Calculated properties

[r2SCAN+rVV10] Y2C6Sb (P-3m1, No. 164): theoretical bandgap = 0.00 eV
[PBE force theorem, mean field] RbCr5Te4Se4 (C2/m, No. 12), transition: Curie: mean-field Curie temperature from the magnetic force theorem = 259 K
[r2SCAN meta-GGA] SrUTi2O6 (Pmn21, No. 31): density = 7.18 g/cc, ΔE vs. competing phases = 34 meV atom⁻¹, E_coh = 6.72 eV per atom, total density of states (TDOS) at E_F = 0.25 per eV per atom
[r2SCAN meta-GGA] KSbSe2 (Cc, No. 9): ΔE_f = -0.75 eV per atom
[r2SCAN+U] Cs2ZnMnF6 (P4/mmm, No. 123): total magnetic moment per atom = 0.00 μB per atom
[r2SCAN+rVV10] RuReCl6 (P-31m, No. 162): total magnetic moment per atom = 0.00 μB per atom
[r2SCAN meta-GGA] ScIr2C2 (P-3m1): shear modulus G = 86 GPa, elastic modulus = 231 GPa
[r2SCAN+rVV10] HoScO2Br2 (Amm2, No. 38): density = 5.61 g/cc
[r2SCAN meta-GGA] sodium orthoniobate (P2/c, No. 13): bulk modulus B_0 = 77 GPa
[r2SCAN+rVV10] hafnium oxysulfide (P3m1, No. 156): total magnetic moment per atom = 0.00 μB per atom
[HSE06 hybrid DFT] CuBr3 (P3121): theoretical direct band gap = 0.56 eV
[HSE06 hybrid DFT] potassium nitrite (Cm, No. 8): theoretical bandgap = 4.54 eV
[r2SCAN+rVV10] NbF4 (C2/m), no spin: density = 4.39 g/cc, E_coh = 5.16 eV per atom, total density of states (TDOS) at E_F = 0.835 per eV per atom; vs observed: NbF4 (tetragonal, I4/mmm): density = 4.01 g/cm³ (298 K)
[r2SCAN meta-GGA] Si2O3(OH)2·3H2O (P1, No. 1): ΔE_f = -1.68 eV per atom; vs observed: H4SiO4 (phase not stated): formation enthalpy = -1481.1 kJ/mol (298 K)
[r2SCAN meta-GGA] ZrBiSb (Pnma): ΔE_f = -0.48 eV per atom
[r2SCAN meta-GGA] LuTaN3 (Pbam, No. 55): density = 10.41 g/cc, ΔE vs. competing phases = 125 meV atom⁻¹, E_coh = 6.72 eV per atom
[r2SCAN+rVV10] RaBaPb (Pnma, No. 62): shear modulus G = 12 GPa, elastic modulus = 30 GPa
[r2SCAN+rVV10] AgCuBr2 (P-42m, No. 111): total magnetic moment per atom = 0.00 μB per atom
[r2SCAN meta-GGA] TmBiO3 (R-3): density = 8.33 g/cc, ΔE vs. competing phases = 86 meV atom⁻¹
[HSEsol] BaMg3Se4 (I-42m, No. 121): theoretical bandgap = 2.49 eV
[r2SCAN meta-GGA] double perovskite barium indium niobate: theoretical direct band gap = 4.09 eV
[DFT (PBE)] BeZrN2 (Cm, No. 8): volume = 11.0 Å^3/atom
[r2SCAN meta-GGA] LaBiCu2Se4 (P3m1, No. 156): volume = 25.1 Å^3/atom
[HSE06 hybrid DFT] SrAl2O(BO3)2 (R-3c, No. 167): volume = 14.0 Å^3/atom; vs observed: volume = 13.76 Å³/atom (diffraction)